r2SCAN+rVV10 predicts that GeSiS (P-1) has a density of 3.29 g/cm^3 and an energy relative to competing phases of 31 meV atom⁻¹. DFT-r2SCAN predicts that Cd3InCr8AsSe3S12 (P1) has an E_form of -0.92 eV atom⁻¹. DFT-r2SCAN predicts that Zn2Ru2O5 (C2/m) has an atomic volume of 10.7 A^3/atom. r2SCAN+DMFT at 600 K with a fixed double counting, paramagnetic gives TaMnB2 (Pnma) (double counting: fixed, bands: r2scan, kelvin: 600) a gap in the paramagnetic DMFT spectral function of 0.0 eV, a DMFT mass enhancement of 1.30, an electronic specific heat coefficient γ per formula unit from dynamical mean-field theory of 6.3 mJ/(mol K²), a DMFT persistent local moment of 0.31 μB and a maximum instantaneous local moment along a single axis (DMFT) of 1.89 μB. r2SCAN+rVV10 gives NiMnS2 (P63/mmc) an atomic volume of 15.3 A^3/atom. r2SCAN+rVV10 predicts that AsTeF (P21) has a magnetic moment per atom of 0.00 μB/atom. r2SCAN+rVV10 gives Al2Nb8V5Te24 (R-3m) an E_form of -0.53 eV atom⁻¹. DFT-r2SCAN gives Sc3ZrN (R3m) (remark: the magnetic order is undecided) a magnetic moment per atom of 0.01 μB/atom. r2SCAN+U gives LiNi5CoO8 (Immm) a density of 5.83 g/cm^3 and an energy relative to competing phases of 11 meV atom⁻¹. DFT-r2SCAN predicts that MgSiO3 (C2/m) has a magnetic moment per atom of 0.00 μB/atom. r2SCAN+rVV10 predicts that Ni4AlPSe4 (P-42c) has an atomic volume of 20.3 A^3/atom. r2SCAN+U gives CrO2 (I-42d) an atomic volume of 16.8 A^3/atom. When CrO2 (P42/mnm) is measured, the volume is 9.50 Å³/atom (diffraction). DFT-r2SCAN gives P2O5 (I-4) an E_form of -2.06 eV atom⁻¹. Experimentally, P4O10 (phase not stated) has a formation enthalpy of -2984 kJ/mol (298 K). r2SCAN+U predicts that LuCuO3 (Pbcm) has an E_form of -2.28 eV atom⁻¹. DFT-r2SCAN gives Mn2CuAl (C2/m) a magnetic moment per atom of 0.00 μB/atom. DFT-r2SCAN predicts that LiFe4N4 (I4/m) has a max. atomic moment of 3.03 μB, a saturation magnetization of 0.00 T, a magnitude of the spin polarization at the Fermi level of 0.00 % and an E(lowest non-FM order) − E(FM) of -418 meV per magnetic atom.